Computed values

Mn2TeO6 [P42/mnm] by DFT (r2SCAN) → density 5.69 g/cm³, energy above competing phases 48 meV/atom, cohesive energy 4.52 eV/atom; vs observed: density = 5.69 g/cm³ (trirutile, powder, 293 K, pycnometry)
Cu7Zn9 [Pm-3m] by DFT (r2SCAN) → shear modulus 36 GPa, Young's modulus 100 GPa
TaMn2Se6 [C2/m] by r²SCAN+U (remark: the magnetic order is undecided) → largest atomic moment 3.92 μB, magnetisation 0.39 T, size of the spin polarisation at Fermi level 96 %, lead of parallel spins over the best other order 4 meV per magnetic atom
Zr4C2O [C2/m] by r²SCAN with the coupling to phonons → Sommerfeld coefficient γ in r2SCAN 8.13 mJ/(mol K²)
rocksalt lithium chloride by DFT (r2SCAN) → bulk modulus 35 GPa; vs observed: bulk modulus = 29.7 GPa (ultrasonic)
MgSnAs2 [P-4m2] by r²SCAN+rVV10 → net moment 0.0 μB/atom
MgAg2SiTe4 [I-4], temperature: 600, bands: hse06, carriers: electrons, doping: 19 by AMSET without the carriers' screening of phonons (r²SCAN's bands fitted to HSE06's, with spin-orbit coupling) → Seebeck coefficient with 10¹⁹ electrons per cm³ at 600 K by AMSET -281 μV/K, peak power factor with electrons at 600 K by AMSET along the best axis 11.4 μW/(cm K²), ratio of the best axis's peak power factor with electrons at 600 K by AMSET to the worst axis's at that doping 2.1
In3CuP2Te2 (001) surface [P-4m2] by DFT (r2SCAN) (remark: may be polar) → surface energy 0.9 J/m2
ordered MgTe0.5Se0.5 [R3m] by r²SCAN+rVV10 → shear modulus 15 GPa, Young's modulus 40 GPa
Cd2As3I [C2/c] by DFT (r2SCAN) → volume 27 Å³/atom; vs observed: volume = 26.35 Å³/atom (diffraction)
inverse spinel magnesium gallium oxide [Imma] by r²SCAN+U → shear modulus 101 GPa, Young's modulus 259 GPa
ScLa3Se6 [R-3] by DFT (r2SCAN) → electronic permittivity by r2SCAN 6.43
RuSrO4 (001) surface [I41/a] by DFT (r2SCAN) → surface energy 0.4 J/m2
ordered CdTe0.5S0.5 [R3m] by hybrid DFT (HSE06) → calculated least direct gap 0.88 eV
NiO [Fm-3m], double counting: following, kelvin: 600 by r²SCAN+DMFT at 600 K, paramagnetic → paramagnet's gap by DMFT 5.0 eV, paramagnet's largest lasting local moment along one axis by DMFT 1.88 μB, largest instantaneous local moment along one axis by DMFT 1.91 μB; vs observed: NiO (rock salt, Fm-3m): band gap = 3.7 eV
Pt3Ca [Pm-3m] by DFT (r2SCAN) → volume 17 Å³/atom
Ni2Se3 [P-31c], (10-13) surface by DFT (r2SCAN) → surface energy 0.5 J/m2
wurtzite CdS [P63mc], temperature: 300 by Boltzmann equation in the hybrid HSE06 → mean lattice thermal conductivity at 300 K by the Boltzmann equation in HSE06 16.70 W/(m K), lattice thermal conductivity in its worst direction at 300 K by the Boltzmann equation in HSE06 16.17 W/(m K), ratio of the best direction's lattice thermal conductivity to the worst's at 300 K by the Boltzmann equation in HSE06 1.10, mean width of the phonons, as a share of their frequency, at 300 K by the Boltzmann equation in HSE06 0.67 %, share of the lattice thermal conductivity that is tunnelling between modes at 300 K by the Boltzmann equation in HSE06 0.22 %; vs observed: thermal conductivity = 20 W/(m K) (300 K)
Co2AlB2 [Cmmm], (061) surface by DFT (r2SCAN) → surface energy 1.8 J/m2
Ga2Ca5As6 (010) surface [Pbam] by r²SCAN+rVV10 → surface energy 1.0 J/m2
InScTe3 [Cmc21] by Boltzmann equation in the hybrid HSE06+D3 (remark: relaxed again to a b axis 6% shorter than its try's) → ratio of the best direction's lattice thermal conductivity to the worst's at 300 K by the Boltzmann equation in HSE06 4.49, share of the lattice thermal conductivity that is tunnelling between modes at 300 K by the Boltzmann equation in HSE06 2.54 %, mean width of the phonons, as a share of their frequency, at 300 K by the Boltzmann equation in HSE06 1.55 %, lattice thermal conductivity in HSE06 at 300 K in the worst direction 0.89 W/(m K), mean lattice thermal conductivity at 300 K by the Boltzmann equation in HSE06 2.50 W/(m K)
Be2ZnTe3 [Imm2], temperature: 300 by Boltzmann equation in r²SCAN+rVV10 → mean lattice thermal conductivity in r2SCAN with dispersion forces at 300 K 21.12 W/(m K), lattice thermal conductivity in its worst direction at 300 K by the Boltzmann equation in r2SCAN 18.83 W/(m K), ratio of the best direction's lattice thermal conductivity to the worst's at 300 K by the Boltzmann equation in r2SCAN 1.32, mean width of the phonons, as a share of their frequency, at 300 K by the Boltzmann equation in r2SCAN 0.51 %, share of the lattice thermal conductivity that is tunnelling between modes at 300 K by the Boltzmann equation in r2SCAN 0.29 %
ottemannite Sn2S3 [Pnma] by r²SCAN+rVV10 → shear modulus 19 GPa, Young's modulus 48 GPa
In2GeS [I-42d] by DFT (r2SCAN) → energy of formation -0.3 eV/atom